{"formula": "Y₂MnCo₃ intermetallic", "sg": "#166", "xc": "PET-OMat-S (machine-learned potential)", "volume [Å³ per atom]": 15.5}
{"formula": "CsMgP", "sg": "P4/nmm", "xc": "hybrid DFT (HSE06)", "volume [Å³ per atom]": 29.5}
{"formula": "V₈CrFe₃ intermetallic", "sg": "#12", "xc": "DFT (PBEsol)", "volume [Å³ per atom]": 11.9}
{"formula": "Y3RuGa3Ge2", "sg": "P-62m", "xc": "PET-MAD-S 1.6 (machine-learned potential)", "volume [Å³ per atom]": 19.7}
{"formula": "ordered Mo₀.₅W₀.₅Al₅", "sg": "#149", "xc": "DFT (PBEsol)", "volume [Å³ per atom]": 15.1}
{"formula": "β-PbCsBr₃", "xc": "DFT (PBEsol)", "volume [Å³ per atom]": 39.3, "measured": "PbCsBr3 (Pnma): volume 39.66 Å³/atom (293 K, diffraction)"}
{"formula": "Zn₃Cd₃S₂Te₄", "sg": "#156", "xc": "Stillinger-Weber (force field)", "volume [Å³ per atom]": 27.8}
{"formula": "SnCu₄GeTe₆", "sg": "#8", "case": "+1% axial strain in the [010] direction", "xc": "DFT (PBEsol)", "volume [Å³ per atom]": 27.2}
{"formula": "Mo₂Hf₃C₂N₃", "sg": "#160", "case": "at 5 gigapascals", "xc": "BEEF-vdW", "volume [Å³ per atom]": 11.3}
{"formula": "ordered Sc₂S₀.₅Se₂.₅", "sg": "#12", "xc": "DFT (PBEsol)", "volume [Å³ per atom]": 22.8}
{"formula": "TiMn₂Fe₅ intermetallic", "sg": "#139", "case": "at 2.5 gigapascals", "xc": "DFT (r2SCAN)", "remark": "doubtful: it relaxed to a cell whose proportions differ from the given one's by over 8%", "volume [Å³ per atom]": 12.8}
{"formula": "CdZn2STe2", "sg": "C222", "case": "+1% biaxial strain in the (001) plane", "xc": "DFT (PBEsol)", "volume [Å³ per atom]": 24.2}
{"formula": "GeMg₄O₅", "sg": "#139", "case": "at 15 gigapascals", "xc": "DFT (PBEsol)", "volume [Å³ per atom]": 9.4}
{"formula": "Hf₂Zr₂Pt₃Au intermetallic", "sg": "#1", "xc": "DFT (PBEsol)", "volume [Å³ per atom]": 18.5}
{"formula": "Zn2In2GaGe", "sg": "P1", "xc": "hybrid DFT (HSE06)", "remark": "doubtful: this method may have relaxed the cell to another structure than the given one", "volume [Å³ per atom]": 20.4}
{"formula": "ScB₃N₄", "sg": "#215", "xc": "SG4", "volume [Å³ per atom]": 7.7}